DFT results

DFT (PBE) gives Co6MoNb in P-6m2 (-1.5% uniaxial strain along [0001]) a spin polarisation near the Fermi level of 3.82 %, a largest spin moment on one atom of 0.424 μB, an energy relative to the unstrained cell of 3.636 meV/atom and a uniaxial stress, positive in tension of -5.744 GPa.

HSE06 hybrid DFT predicts that lithium selenogallate in P-4m2 (Pm order with 67% unlike pairs) (remark: doubtful: it includes the strain energy of another functional's geometry) has an energy relative to the R3m order of -95.10 meV/atom.

r2SCAN meta-GGA predicts that Re3Fe3Pt2 in Amm2 (-4.5% uniaxial strain along [001]) has a density of states within about 0.2 eV of the Fermi level of 0.788 states/eV per atom, a spin polarisation near the Fermi level of -11.74 % and a largest spin moment on one atom of 2.450 μB.

DFT (PBEsol) gives V4SrNa2O12 in P4/nbm (+3% uniaxial strain along [110]) a volume of 15 Å³/atom. Measurements on unstrained V4SrNa2O12 (P4/nbm) find a volume of 14.77 Å³/atom (diffraction).